Calculated properties

With HSE03, we obtain for hexagonal Cu1 K1 Te1 (P63/mmc, hexagonal) a calculated largest spacing between adjacent energy levels near the Fermi level of 1.492 eV and a calculated highest occupied to lowest unoccupied eigenvalue gap of 1.492 eV.
With PBEsol, we obtain for KNaMg2Bi2 (P4mm) a calculated largest spacing between adjacent energy levels near the Fermi level of 0.218 eV and a calculated highest occupied to lowest unoccupied eigenvalue gap of 0.218 eV.
With HSE06, we obtain for orthorhombic ordered Ga0.5Al0.5Sb (C222, orthorhombic) a calculated largest spacing between adjacent energy levels near the Fermi level of 1.272 eV and a calculated highest occupied to lowest unoccupied eigenvalue gap of 1.272 eV.
With LDA, we obtain for sulfur-site antimony (Sb_S) in 3R beta-CuCNS (1 of 8 replaced) a calculated largest spacing between adjacent energy levels near the Fermi level of 1.484 eV and a calculated highest occupied to lowest unoccupied eigenvalue gap of 0.000 eV. In experiments on CuCNS (β, R3m), the optical gap is 3.6 eV (p-type, absorption edge at 345 nm, diffuse reflectance).
With r²SCAN+rVV10, we obtain for antimony-site cadmium (Cd_Sb) (site 3 of 3) in monoclinic Bi1 Sb3 Se6 (Cm, monoclinic) (1 of 9 replaced) a calculated largest spacing between adjacent energy levels near the Fermi level of 0.284 eV and a calculated highest occupied to lowest unoccupied eigenvalue gap of 0.000 eV.
Calculations on a 2D sheet of Al1 Na1 P2 Se6 with evGW0@r²SCAN yield a calculated largest spacing between adjacent energy levels near the Fermi level of 4.319 eV and a calculated highest occupied to lowest unoccupied eigenvalue gap of 4.319 eV.
Calculations on monoclinic Cd5 Se7 Zn2 (Cm, monoclinic) with PBEsol yield a calculated largest spacing between adjacent energy levels near the Fermi level of 0.520 eV and a calculated highest occupied to lowest unoccupied eigenvalue gap of 0.520 eV.
Calculations on N substituting for O (site 8 of 8) in MgSn3Zn4O8 (Pm) (1 in 16) with HSE06+D3(BJ) (remark: doubtful: the cell isn't fully relaxed) yield a calculated largest spacing between adjacent energy levels near the Fermi level of 1.285 eV, a calculated highest occupied to lowest unoccupied eigenvalue gap of 1.285 eV, a net spin magnetisation per cell of 1 μ_B and a maximum spin magnetic moment on a single atom of 0.121 μ_B.
With vdW-DF2, we obtain for zinc-site gallium (Ga_Zn) in tetragonal Be1 P4 Si2 Zn1 (I-4, tetragonal) (1 of 4 replaced) a calculated largest spacing between adjacent energy levels near the Fermi level of 1.543 eV and a calculated highest occupied to lowest unoccupied eigenvalue gap of 0.000 eV.
Calculations on AgGaSeTe (I212121) with GLLB-SC yield a calculated largest spacing between adjacent energy levels near the Fermi level of 0.978 eV and a calculated highest occupied to lowest unoccupied eigenvalue gap of 0.978 eV.
Calculations on the neutral bromine vacancy (V_Br) (site 6 of 6) in triclinic Ag3 Br6 Cs1 (P1, triclinic) (30-atom supercell) with HSE06 yield a calculated largest spacing between adjacent energy levels near the Fermi level of 2.477 eV.
Calculations on a neutral Te-on-S antisite in Cd2Zn2STe3 (Pm) (32-atom cell) with HSE06 yield a calculated largest spacing between adjacent energy levels near the Fermi level of 1.784 eV and a calculated highest occupied to lowest unoccupied eigenvalue gap of 1.784 eV.
With BEEF-vdW, we obtain for indium-site palladium (Pd_In) in epsilon-In2S3 (with 25% palladium) a calculated largest spacing between adjacent energy levels near the Fermi level of 0.583 eV and a calculated highest occupied to lowest unoccupied eigenvalue gap of 0.000 eV. When undoped In2S3 (beta, tetragonal, I41/amd) is measured, the band gap is 2.0 eV (single crystal, optical absorption).
Calculations on a neutral O vacancy (site 2 of 5) in Lu2GeSiO7 (Cm) (33-atom cell) with DD-RSH-CAM yield a calculated largest spacing between adjacent energy levels near the Fermi level of 5.416 eV and a calculated highest occupied to lowest unoccupied eigenvalue gap of 5.416 eV.
With PBEsol, we obtain for selenium-site bismuth (Bi_Se) in tetragonal Cl4 Cs2 F2 Se1 (I4/mmm, tetragonal) (1 of 4 replaced) a calculated largest spacing between adjacent energy levels near the Fermi level of 2.099 eV and a calculated highest occupied to lowest unoccupied eigenvalue gap of 0.106 eV.
With r²SCAN+D3(BJ), we obtain for titanium-site scandium (Sc_Ti) in trigonal S6 Sn1 Ti1 Zr1 (P3m1, trigonal) (1 of 4 replaced) (remark: doubtful) a calculated largest spacing between adjacent energy levels near the Fermi level of 0.646 eV.
With HSE12, we obtain for trigonal Al1 As1 In5 N5 (P3m1, trigonal) (remark: doubtful: the k-points may have missed a band edge, or a crossing of bands) a calculated largest spacing between adjacent energy levels near the Fermi level of 0.241 eV and a calculated highest occupied to lowest unoccupied eigenvalue gap of 0.241 eV.
With HSE06, we obtain for the neutral germanium vacancy (V_Ge) (site 1 of 4) in monoclinic Ge4 Se1 Sn3 Te6 (Cm, monoclinic) (42-atom supercell) a calculated largest spacing between adjacent energy levels near the Fermi level of 0.298 eV and a calculated highest occupied to lowest unoccupied eigenvalue gap of 0.000 eV.
With B3LYP, we obtain for strontium-site calcium (Ca_Sr) (14-fold site) in trigonal O2 Sn3 Sr9 (P-3m1, trigonal) (with 3.7% calcium) (remark: doubtful: the step to a band edge, which was taken from another method's bands, may not hold here) a calculated largest spacing between adjacent energy levels near the Fermi level of 0.879 eV and a calculated highest occupied to lowest unoccupied eigenvalue gap of 0.879 eV.
With DD-PBE0, we obtain for zinc-site mercury (Hg_Zn) in orthorhombic N3 P1 Zn2 (Cmc21, orthorhombic) (with 6.25% mercury) a calculated largest spacing between adjacent energy levels near the Fermi level of 3.989 eV and a calculated highest occupied to lowest unoccupied eigenvalue gap of 3.989 eV. Experiment gives undoped N3 P1 Zn2 (Cmc21) a band gap of 4.2 eV (powder, N K-edge X-ray emission and absorption spectroscopy).
Calculations on the neutral sulfur vacancy (V_S) (next to 1 Mg and 3 Zn) in trigonal Mg1 S3 Zn2 (P31m, trigonal) (36-atom supercell) with r2SCAN yield a calculated largest spacing between adjacent energy levels near the Fermi level of 2.481 eV and a calculated highest occupied to lowest unoccupied eigenvalue gap of 2.481 eV.
With LDA, we obtain for WMoSSe3 (Pmm2) a calculated largest spacing between adjacent energy levels near the Fermi level of 0.846 eV and a calculated highest occupied to lowest unoccupied eigenvalue gap of 0.846 eV.
Calculations on boron-site cobalt (Co_B) (4-fold site) in orthorhombic B4 Mg1 (Pnma, orthorhombic) (1 of 32 replaced) with HSE06 yield a calculated largest spacing between adjacent energy levels near the Fermi level of 0.647 eV and a calculated highest occupied to lowest unoccupied eigenvalue gap of 0.647 eV.
With DD-RSH-CAM, we obtain for nitrogen-site germanium (Ge_N) in rhombohedral C3 Lu2 N6 (R32, rhombohedral) (1 of 18 replaced) (remark: doubtful) a calculated largest spacing between adjacent energy levels near the Fermi level of 1.922 eV.
With DD-r²SCANH+SOC, we obtain for monoclinic Ge2 O7 Sn1 Zr1 (C2, monoclinic) a calculated largest spacing between adjacent energy levels near the Fermi level of 4.918 eV and a calculated highest occupied to lowest unoccupied eigenvalue gap of 4.918 eV.
Calculations on magnesium-site antimony (Sb_Mg) in alpha-Mg2C3 (1 of 12 replaced) with HSE06 yield a calculated largest spacing between adjacent energy levels near the Fermi level of 0.989 eV and a calculated highest occupied to lowest unoccupied eigenvalue gap of 0.000 eV.
Calculations on the neutral oxygen vacancy (V_O) (site 3 of 4) in monoclinic O8 Si2 Sn1 Zn2 (C2/m, monoclinic) (26-atom supercell) with HISS yield a calculated largest spacing between adjacent energy levels near the Fermi level of 3.926 eV and a calculated highest occupied to lowest unoccupied eigenvalue gap of 3.926 eV.
Calculations on zinc-site gallium (Ga_Zn) in orthorhombic Cs2 Si1 Zn1 (Cmcm, orthorhombic) (1 of 8 replaced) with r2SCAN yield a calculated largest spacing between adjacent energy levels near the Fermi level of 0.489 eV and a calculated highest occupied to lowest unoccupied eigenvalue gap of 0.000 eV.
Calculations on a neutral hydrogen interstitial (H_i) in trigonal F6 Ir1 Na1 Rb1 (P312, trigonal) (27-atom supercell) with PBEsol yield a calculated largest spacing between adjacent energy levels near the Fermi level of 2.112 eV and a calculated highest occupied to lowest unoccupied eigenvalue gap of 0.000 eV.
Calculations on rutile-type ZrO2 (P42/mnm) with PBE0@PBE yield a calculated largest spacing between adjacent energy levels near the Fermi level of 6.306 eV and a calculated highest occupied to lowest unoccupied eigenvalue gap of 6.306 eV. When ZrO2 (P21/c) is measured, the band gap is 5.3 eV.
With HSE12s, we obtain for Pb8Sn2S5Se5 (P-1) a calculated largest spacing between adjacent energy levels near the Fermi level of 0.285 eV and a calculated highest occupied to lowest unoccupied eigenvalue gap of 0.285 eV.
Calculations on Br substituting for O (next to 1 Cr) in In2CrTeO8 (Cmmm) (1 in 16) with r2SCAN yield a calculated largest spacing between adjacent energy levels near the Fermi level of 0.748 eV and a calculated highest occupied to lowest unoccupied eigenvalue gap of 0.056 eV.